crystal & space group & case & experimental value & method & remark & result \\
\hline
Hg3Cd3SSe5 & P3m1, trigonal & neutral antisite S on the Hg sublattice (S_Hg) (site 2 of 3), 36-atom cell & - & PBE0 & - & computed largest energy gap near the Fermi level 1.698 eV; computed E_LUMO − E_HOMO 1.698 eV \\
Al3BAs4 & R3m, rhombohedral & Zn incorporated on the Al sublattice (Zn_Al) (site 3 of 3), 1 in 12 & - & DFT-r2SCAN & - & computed largest energy gap near the Fermi level 0.574 eV; computed E_LUMO − E_HOMO 0.000 eV \\
AlBNP & R3m & - & - & optB88-vdW & - & computed largest energy gap near the Fermi level 0.954 eV; computed E_LUMO − E_HOMO 0.954 eV \\
SnSi5C6 & P3m1, trigonal & - & - & r2SCAN+D3(BJ) & - & computed largest energy gap near the Fermi level 1.257 eV; computed E_LUMO − E_HOMO 1.257 eV \\
PtSe2 & - & In substituting for Pt in a sheet, 25% In & - & DFT-r2SCAN & - & computed largest energy gap near the Fermi level 1.040 eV; computed E_LUMO − E_HOMO 0.000 eV \\
α-LiIO3 & - & neutral O vacancy (V_O), 30-atom cell & undoped LiIO3 (P63): band gap = 4.0 eV (298 K) & HSE06@PBE & - & computed largest energy gap near the Fermi level 3.385 eV; computed E_LUMO − E_HOMO 3.385 eV \\
ordered Al0.75In0.25N & P-43m, cubic & - & - & HSE06@PBE & - & computed largest energy gap near the Fermi level 3.566 eV; computed E_LUMO − E_HOMO 3.566 eV \\
Ga2AlIn3P6 & P31m, trigonal & neutral antisite In on the P sublattice (In_P) (next to 1 Al and 3 In), 36-atom cell & - & PBE0 & doubtful & computed largest energy gap near the Fermi level 1.192 eV; net spin magnetisation per cell 2 μ_B \\
α-LiAlO2 & R-3m & - & - & DFT-PBEsol & - & computed largest energy gap near the Fermi level 6.375 eV; computed E_LUMO − E_HOMO 6.375 eV \\
HfZr3O8 & Amm2 & neutral Hf-on-Zr antisite (site 2 of 2), 24-atom cell & - & PBE0@PBE & - & computed largest energy gap near the Fermi level 6.934 eV; computed E_LUMO − E_HOMO 6.934 eV \\
α-Si3N4 & P31c & neutral Si interstitial, 28-atom cell & undoped Si3N4 (P31c): optical gap = 5.6 eV (powder, diffuse reflectance edge) & HSE06@PBE & - & computed largest energy gap near the Fermi level 2.161 eV; computed E_LUMO − E_HOMO 1.728 eV \\
Ga3AlN2P2 & Cm & neutral Ga vacancy (next to 2 N), 32-atom cell & - & r2SCAN+D3(BJ)-ATM & - & computed largest energy gap near the Fermi level 0.648 eV; computed E_LUMO − E_HOMO 0.000 eV \\